CaSn₂Sb [P4/mmm], -1.5% isotropic strain within the (001) plane | r2SCAN | strain normal to the (001) plane 1.530 %
CaGe₄O₉ [C2] | r2SCAN | volume 12.1 Å³ per atom
Pb₄Cd₂S₃Se₃ [C2/m], +2.25% strain applied along the [010] axis | mTASK | computed band gap 1.28 eV
SrPb₂Te₃ [P-3m1] | rev-vdW-DF2 (remark: without LO-TO splitting) | top optical phonon 135 cm⁻¹
Sr2AuAs [Fm-3m] | HSE06 | volume 27.9 Å³ per atom
KRb₂InCl₆ [R-3] | PBEsol | bulk modulus 16 GPa
Sr2AgSi [Amm2] | vdW-DF3-opt1 | density of states within about 0.2 eV of the Fermi level 0.611 states/eV per atom | mean Fermi velocity 3.284 10⁵ m/s
BaTiN₂ [I-42d], 5 GPa | r2SCAN | change in volume -4.601 %
SnGeSi₆ [Pm], shear strain of +1.5% between the [100] and [001] directions | CHGNet 0.3.0 (machine-learned potential) | lowest optical phonon at the zone centre (negative if imaginary) 51.54 cm⁻¹
Sc₂CSb [P6₃/mmc] | HSE06 | elastic constant C33 199.6 GPa | elastic constant C44 58.94 GPa | Poisson's ratio (Hill average) 0.266 | longitudinal speed of sound in a polycrystal 6.028 km/s | transverse speed of sound in a polycrystal 3.406 km/s | elastic Debye temperature 431.6 K
L11 CuNi | PBEsol (remark: doubtful) | net moment 0.09 μB per atom
chalcopyrite copper indium diselenide, +1.6% isotropic strain within the (110) plane | r²SCAN0 | volume 24.8 Å³ per atom [expt.: unstrained CuInSe2 (I-42d): volume 24.29 Å³/atom (diffraction)]
Sr₃Sc₂O₅S [P4/mmm], +0.75% isotropic strain within the (001) plane | r2SCAN (remark: without LO-TO splitting) | top optical phonon 744 cm⁻¹
CsSiSe₃ [P-1] | HSE06 | volume 34.8 Å³ per atom
Zr₂ZnAl₃ [R-3m] | r2SCAN | resistivity from phonons at 300 K (in the basal plane) 20.94 μΩ cm | resistivity from phonons at 300 K (along c) 22.71 μΩ cm | electron-phonon coupling constant λ 0.135 | electrons' mean free path at 300 K 11.42 nm
Sc₂Co [I4/mcm] | BLYP | energy of formation -0.34 eV per atom [expt.: formation enthalpy -80.2 kJ/mol, or -0.277 eV per atom (give or take 0.02, by direct synthesis calorimetry)]
Sr₂BaCaMg₂P₂As₂ [Cm] | PBEsol (remark: doubtful) | static permittivity 16.3
Nb4ZnC2P [P-6m2] | PBEsol | bulk modulus 193 GPa
NbTa [Cmmm] | WC | density of states within about 0.2 eV of the Fermi level 1.447 states/eV per atom | mean Fermi velocity 5.258 10⁵ m/s
Sr₂Mg₂Pd₂SnGe₃ [C2] | r2SCAN | volume 21.9 Å³ per atom
Ni3AgN [Pm-3m] | LDA | volume 10.4 Å³ per atom
BaZnGa [P4/nmm] | r2SCAN | energy of formation -0.38 eV per atom
Pd₂Si₃ [P6₃/mmc] | PET-OMat-S (machine-learned potential) | volume 16.1 Å³ per atom
Os4Si3Ge [R3] | r2SCAN | lowest optical phonon at the zone centre (negative if imaginary) 124.1 cm⁻¹